DFT results

Calculations on WTiSSe3 in P3m1 with DFT-PBE (remark: doubtful: it includes the strain energy of another functional's geometry) yield an enthalpy of formation of -0.79 eV/atom.
With DFT-PBE, we obtain for VTbGe in Pnma, No. 62 a cell parameter a of 7.192 Å, a b lattice parameter of 3.890 Å and a c-axis length of 8.582 Å.
With PET-OMat-S (machine-learned potential), we obtain for Ta$_{2}$Mo in P$\bar{3}$m1, No. 164 (remark: without LO-TO splitting) a highest phonon wavenumber at q = 0 (without LO–TO splitting) of 189 cm^-1.
With rev-vdW-DF2, we obtain for rhombohedral graphite (C) in R-3m (+1.5% biaxial strain in the (0001) plane, other dimensions held) a calculated band-gap energy of 0.00 eV. Measurements on C (diamond, Fd-3m) find a band gap of 5.47 eV (undoped).
Calculations on Ga2AlBAs4 in P3m1 with DFT-PBEsol yield a mean atomic volume of 20.4 Å3/atom.
With DFT-PBEsol, we obtain for SnSi5C3Ge3 in P3m1 a mean atomic volume of 16.4 Å3/atom.
With MACE-MPA-0 (machine-learned potential), we obtain for Al2AsSb in Pmn21 (-1.5% uniaxial strain along [010]) a mean atomic volume of 26.1 Å3/atom.
Calculations on Sn$_{5}$Ge$_{4}$C in R3m, No. 160 with SevenNet-l3i5 (machine-learned potential) yield a mean atomic volume of 26.7 Å3/atom.
With PBE+D3(BJ), we obtain for HgGaSeTe in P-6m2 a mean atomic volume of 27.0 Å3/atom.
With PET-OMat-S (machine-learned potential), we obtain for BeSc2P2S in P-6m2 (remark: without LO-TO splitting) a highest phonon wavenumber at q = 0 (without LO–TO splitting) of 909 cm^-1.
With DFT (LDA), we obtain for SnTiSr$_{2}$O$_{6}$ in P4/mmm, No. 123 (under 16 GPa) a cell parameter a of 5.440 Å, a c-axis length of 3.860 Å, a D$_{calc}$ of 6.364 g cm⁻³, an avg. NN distance r$_{NN}$ of 2.060 Å, a minimum first-shell distance around O of 1.874 Å and a maximum distance from O to its first-shell neighbors of 1.973 Å.
Calculations on monoclinic LiBO$_{2}$ with DFT-r2SCAN yield a calculated band-gap energy of 6.35 eV. In experiments on it, the optical gap is 7.56 eV (vacuum-UV transmission cutoff).
With PBE+U, we obtain for AlB2-type HoB$_{2}$ a mean atomic volume of 11.9 Å3/atom. Measurements on it find a volume of 11.85 Å³/atom (diffraction).
Calculations on Sn$_{3}$Ag$_{7}$Au$_{2}$ in Amm2, No. 38 ([010], [100] shear strain component = +2.4%) with DFT-r2SCAN yield an avg. NN distance r$_{NN}$ of 2.905 Å, a minimum first-shell distance around Sn of 3.014 Å and a maximum distance from Sn to its first-shell neighbors of 3.160 Å.
With HSE06@PBE, we obtain for Ge$_{4}$SSe$_{3}$ in Pm, No. 6 (ε_[010] = -1.5%, uniaxial) (remark: doubtful: the step to a band edge, which was taken from another method's bands, may not hold here) a calculated band-gap energy of 1.29 eV. As measured, GeS0.25Se0.75 (alloy, Pnma) has a band gap of 1.27 eV (nanostructure, diffuse reflectance).
With PBE0@PBE, we obtain for α-AlNaO$_{2}$ (ε_[1$\bar{1}$00] = -0.5%, uniaxial) a calculated min. direct gap of 7.189 eV.